{"formula": "Ag3 Rh1 Sr4", "sg": "R-3m", "xc": "DFT-r2SCAN", "crystal density [g/cm3]": 5.804, "avg. NN distance r_NN [angstrom]": 3.200, "lattice constant a [angstrom]": 5.406, "c [angstrom]": 26.35, "average distance from the Sr site to its 14 nearest neighbors [angstrom]": 3.528}
{"formula": "rhombohedral lanthanum orthoferrite", "case": "+1% uniaxial strain along [11-20]", "xc": "DFT-PBEsol", "remark": "doubtful: the cells may differ in a second way, such as a distortion that only some of them made, so their differences needn't come from the stated change", "density of states within about 0.2 eV of the Fermi energy [states/eV per atom]": 0.533, "spin polarization around the Fermi energy [%]": -63.78, "elastic strain energy [meV/atom]": 0.290}
{"formula": "TaTcIrAl", "sg": "P4/nmm", "xc": "DFT-r2SCAN", "configurational energy (F-43m ordering taken as zero) [meV/atom]": 37.80}
{"formula": "cubic gallium(III) nitride", "xc": "DFT-PBEsol", "static dielectric constant": 10.5, "expt.": "static permittivity = 9.4 (zincblende, 300 K)"}
{"formula": "Au1 F1 Sr1 Te1", "sg": "P4/nmm", "xc": "DFT-HSE06", "formation energy [eV atom⁻¹]": -1.98}
{"formula": "CH8N4O4Te", "sg": "P-1", "case": "-1% biaxial strain in the (100) plane", "xc": "HSE06+D3(BJ)", "computed minimum direct band gap [eV]": 4.582, "orientationally averaged effective hole mass (harmonic average) [m0]": 2.487}
{"formula": "C40 chromium disilicide", "sg": "P6_222", "case": "+1.5% biaxial strain in the (0001) plane, other dimensions held", "xc": "DFT-HSE06", "computed minimum direct band gap [eV]": 1.577, "elastic strain energy [meV/atom]": 7.923, "average in-plane normal stress (+ tensile, − compressive) [GPa]": 7.382, "expt.": "unstrained CrSi2 (P6222): smallest direct gap = 0.67 eV (optical absorption)"}
{"formula": "Mg2 Pb1 Se2 Te1", "sg": "Immm", "case": "+0.75% uniaxial strain along [001]", "xc": "DFT-r2SCAN", "orientationally averaged effective hole mass (harmonic average) [m0]": 0.152, "elastic strain energy [meV/atom]": 0.390, "uniaxial stress σ (positive in tension) [GPa]": 0.662}
{"formula": "ordered Zr0.25Hf0.75Si0.75Ge0.25", "sg": "Pm", "case": "on the lattice of ZrTi3Si3Ge", "xc": "DFT (LDA)", "density of states within about 0.2 eV of the Fermi energy [states/eV per atom]": 0.244}
{"formula": "Al2 Cu2 In1 Sc2 Sn1", "sg": "Cmmm", "xc": "DFT-r2SCAN", "formation energy [eV atom⁻¹]": -0.34}
{"formula": "Au2 Ba2 Hf1 S5", "sg": "C2/m", "xc": "DFT-HSE06", "V/N [Å3/atom]": 24.4}
{"formula": "alpha-PbO", "sg": "P4/nmm", "xc": "DFT (LDA)", "computed minimum direct band gap [eV]": 2.184, "expt.": "smallest direct gap = 2.84 eV (300 K, optical absorption)"}